DFT results

compound; symmetry; case; observed; method; remark; result
orthorhombic AlB2Re2; Cmmm; -; -; LDA; -; average DOS within approximately ±0.2 eV of the Fermi level 0.311 states/eV per atom
rhombohedral GeN2Zn; R3m; under +0.75% shear between [11-20] and [1-100]; unstrained GeN2Zn (Pna21): highest zone-centre phonon 785.9 cm⁻¹ (single crystal, polarized micro-Raman); PBE; without LO-TO splitting; highest-frequency Γ mode without LO–TO splitting 741 1/cm
ZrTaC2; P4/mmm; +4.5% shear strain between [001] and [110]; -; PET-OMAD-S (machine-learned potential); -; min. optical phonon freq. at Γ (imag. as negative) 184.3 1/cm
B4 MgO; -; +3% (11-20) biaxial strain, out-of-plane dimension fixed; unstrained MgO (Fm-3m): band gap 7.8 eV; GW (G0W0@PBE); -; calculated direct band gap 5.323 eV